DFT results

GGA-PBEsol gives Cr2La3N6 [I4/mmm] (spins alternating (100) planes) a cell volume per atom of 13.0 Å^3/atom.

GGA-PBEsol gives SnCoCu2 [F-43m] a cell volume per atom of 13.1 Å^3/atom.

GGA-PBEsol gives Cd3Pt3Sc2Zr [Amm2] a cell volume per atom of 18.7 Å^3/atom.

PET-OMat-S (machine-learned potential) gives VPSe [Immm] a cell volume per atom of 15.3 Å^3/atom.

GGA-PBEsol predicts that ordered Ag2ZnSn0.5Si0.5O4 [P1] (-0.8% biaxial strain in the (100) plane) has a cell volume per atom of 13.6 Å^3/atom.

rVV10 gives CdI2-type FeBr2 (spins parallel) a cell volume per atom of 25.0 Å^3/atom. Experiment gives FeBr2 (P-3m1) a volume of 25.63 Å³/atom (293 K, diffraction).

HSE06 gives GdCoPbSi2 [Aem2] (at 2.5 GPa) a cell volume per atom of 18.3 Å^3/atom.

GGA-PBEsol predicts that GaCaNO [Pca2_1] has a cell volume per atom of 13.9 Å^3/atom.

rev-vdW-DF2 gives Pt4MoSe10 [C2/m] a cell volume per atom of 21.0 Å^3/atom.

GGA-PBEsol gives PtNi4 [I4/m] a cell volume per atom of 11.4 Å^3/atom.

MS0 predicts that AlFeBi2O6 [P4/mmm] (remark: doubtful) has a cell volume per atom of 10.7 Å^3/atom.

PET-OMAD-S+D3(BJ) (machine-learned potential) gives C2N2Te2 [P212121] (at 4 GPa) (remark: doubtful: it relaxed to a cell whose proportions differ from the given one's by over 8%) a cell volume per atom of 18.1 Å^3/atom.

r²SCAN+rVV10 predicts that Fe2MnGe3 [Cmmm] has a cell volume per atom of 14.6 Å^3/atom.

EAM (force field) gives Ni2AuCuCo [P4mm] (+1.6% biaxial strain in the (001) plane) a cell volume per atom of 12.6 Å^3/atom.

GGA-PBEsol predicts that ordered Cd0.5Zn0.5O [P3m1] (+0.5% uniaxial strain along [1-100]) has a cell volume per atom of 14.0 Å^3/atom.

PET-OMat-S (machine-learned potential) predicts that PbZn4Te5 [R-3m] has a cell volume per atom of 26.2 Å^3/atom.